Computed values

When BiSb₃Se₂Te₄ [R3m, rhombohedral] is calculated with PBE+D3(BJ), the length of lattice vector a is 4.222 Å and the length of lattice vector c is 58.52 Å.

We ran LDA (VWN) on SnSTe [P3m1, trigonal] and found that its mean density of states in a window of roughly ±0.2 eV centred on EF is 0.339 states/eV per atom.

When the Al₂AsSb(11-20) surface [R3m, rhombohedral] (10.5 Å slab) is calculated with GGA-PBEsol, the γ_surf is 0.64 J/m².

When the hcp Ru(10-10) surface [P6₃/mmc, hexagonal] (7.0 Å slab) is calculated with r²SCAN, the γ_surf is 3.17 J/m².

We ran GGA-PBE on Mn₃Sn [P6₃/mmc, hexagonal] and found that its atomic volume is 13.8 A^3/atom. Measurements on it find a volume of 15.77 Å³/atom (diffraction).

We ran BLYP on the HfPtS₂Se₂(110) surface [Imm2, orthorhombic] (5.3 Å slab) and found that its electron affinity χ is 5.05 eV.

We ran r²SCAN on the Mg₄ZnS₅(100) surface [C2/m, monoclinic] (21.2 Å slab) and found that its electron affinity χ is 3.48 eV.

We ran PET-OMat-S (machine-learned potential) on the tetragonal rutile VO₂(100) surface (6.8 Å slab) and found that its γ_surf is 1.04 J/m².

When a sheet of PbO [Pmn21] (1 layer) is calculated with SevenNet-l3i5 (machine-learned potential) (remark: doubtful: it includes the strain energy of another functional's geometry), the ΔHf is -1.06 eV atom⁻¹.

When a substitutional carbon impurity (CSi) (site 2 of 2) in R8 Si (substituted fraction x = 1/32) is calculated with DFT-LDA, the calculated ε(lowest unoccupied) − ε(highest occupied) is 0.000 eV.

When the Ru₂IrAg(110) surface [Pmmm, orthorhombic] (4.5 Å slab) is calculated with GGA-PBE, the average distance from each atom to its closest neighbor is 2.577 Å, the film thickness measured between the outermost atomic centers is 2.718 Å and the minimum interatomic distance is 2.461 Å.

We ran GGA-PBE on the (010) surface of Zr2TiNbN4 [C2/m] (7.9 Å film) and found that its γ_surf is 2.48 J/m².

When YSe [I4/mmm, tetragonal] (-2.4% biaxial strain in the (001) plane) is calculated with GGA-PBEsol, the mean density of states in a window of roughly ±0.4 eV centred on EF is 0.473 states/eV per atom.

When the Ag₂Se(100) surface [Cmcm, orthorhombic] (4.5 Å slab) is calculated with LAK, the calculated smallest direct gap is 2.203 eV. When bulk Ag2Se (orthorhombic, P212121) is measured, the band gap is 0.15 eV.

We ran PET-OMat-S+D3(BJ) (machine-learned potential) on the (100) surface of Hg2ZnTeS2 [Imm2] (4.3 Å film) and found that its γ_surf is 0.31 J/m².

When a neutral vacancy on the molybdenum sublattice (VMo) in TiMo [Cmmm, orthorhombic] (32-atom supercell) is calculated with GGA-PBEsol, the mean density of states in a window of roughly ±0.4 eV centred on EF is 1.179 states/eV per atom.